## AlPS4 (C2/m), sheet, 2 layers
r2SCAN+D3(BJ) results
electron affinity: 4.00 eV

## tetragonal Al₄Ta₂Sc (#139), point defect W_{Sc}, 1 in every 4 substituted
PBEsol results
substitution energy: 2.70 eV

## tetragonal GaMn₂Ta (#123), point defect Ti_{Ta}, 1 in every 8 substituted
PBEsol results
substitution energy: -0.40 eV

## YMn2Ga4 (I4/mmm), (101) surface, 4.0 Å film
PBEsol results
magnetic moment: 1.00 μB/atom

## orthorhombic AgCNS, point defect Ge_{S}, 1 in every 8 substituted
B3LYP results
calculated widest gap near the Fermi level: 1.300 eV
experiment: AgCNS (C2/c): band gap = 3.4 eV (powder, nanostructure, diffuse reflectance)

## Mg3Pt12Ge (P4/mmm), neutral C interstitial, 32-atom cell
PBEsol results
density of states within about 0.4 eV of the Fermi level: 0.561 states/eV per atom

## Pb2CdSnTe4 (P4mm)
LDA results
density of states within about 0.4 eV of the Fermi level: 0.197 states/eV per atom

## Hf2CrIn (P4/mmm), Cd substituting for In, 1 in 8
HISS results
density of states within about 0.4 eV of the Fermi level: 0.330 states/eV per atom

## tetragonal Mo₃WNb (#107)
HSE03+SOC results
density of states within about 0.2 eV of the Fermi level: 0.342 states/eV per atom

## monoclinic Ga₄N₂PAs (#8), (0 1 0) surface plane, film 5.3 angstroms in thickness
r²SCAN results
electron affinity: 4.37 eV

## MgPd2As (Pnma), (001) surface, 8.4 Å film
PET-MAD-S 1.6 (machine-learned potential) results
surface energy: 1.01 J/m2

## tetragonal Pd₉TiTe₂ (#123), neutral point defect Ti_{Te}, 24-atom host supercell
MGGAC results
density of states within about 0.4 eV of the Fermi level: 0.599 states/eV per atom

## tetragonal GaIn₄P₅ (#82), point defect Al_{In}, 25% Al doping
PBE0 results
calculated widest gap near the Fermi level: 2.725 eV
calculated gap between filled and empty levels: 2.725 eV
experiment: undoped Ga0.2In0.8P (alloy, F-43m): band gap = 1.54 eV (single crystal, 300 K, direct, absorption)

## tetragonal MoCs₂OBr₅ (#107), (1 0 0) surface plane, film 15.0 angstroms in thickness
r2SCAN+D3(BJ) results
largest spin moment on one atom: 0.461 μB

## KIrS2 (P-3m1)
PBEsol results
lowest optical phonon at the zone centre (negative if imaginary): 98.27 cm⁻¹

## orthorhombic ZnSn₂O₃ (#59)
r2SCAN+D3(BJ) results
formation energy: -1.31 eV/atom

## rhombohedral RuLi₂Br₆ (#148)
PBEsol+DMFT results
largest lasting moment of a d shell in the paramagnet: 1.762 μB
largest instantaneous moment of a d shell: 2.155 μB

## cubic RhZrSb (#216)
GAM results
longitudinal speed of sound in a polycrystal: 5.033 km/s
transverse speed of sound in a polycrystal: 2.770 km/s
elastic Debye temperature: 332.6 K

## rhombohedral Mo₃Ta₂ (#166), (0001) surface plane, film 13.9 angstroms in thickness
HSE06 results
work function: 3.69 eV

## gamma2-Mn5Al8 (R3m), Ir substituting for Mn (next to 3 Al and 9 Mn), 1 in 10
PBEsol results
density of states within about 0.4 eV of the Fermi level: 0.636 states/eV per atom
spin polarisation near the Fermi level: -8.78 %
net spin moment of the cell: 1.701 μB
largest spin moment on one atom: 0.904 μB

## hexagonal GaTi₄GeN₂ (#187), (112̄0) surface plane, film 4.5 angstroms in thickness
r²SCAN results
density of states within about 0.2 eV of the Fermi level: 0.719 states/eV per atom

## Ruddlesden-Popper SnBa₂O₄ (#139)
r²SCAN results
electron effective mass: 0.39 m_e

## monoclinic ZnBa₂AsSb (#11), (0 1 0) surface plane, film 11.5 angstroms in thickness
HISS results
remark: doubtful: it includes the strain energy of another functional's geometry
surface energy: 0.67 J/m2

## Ruddlesden-Popper Sr2TiO4 (I4/mmm), Mn substituting for Ti, 1 in 5
GW (G0W0@r2SCAN) results
calculated widest gap near the Fermi level: 3.788 eV
calculated gap between filled and empty levels: 3.788 eV
experiment: undoped Sr2TiO4 (I4/mmm): band gap = 3.52 eV (powder, 295 K, diffuse reflectance)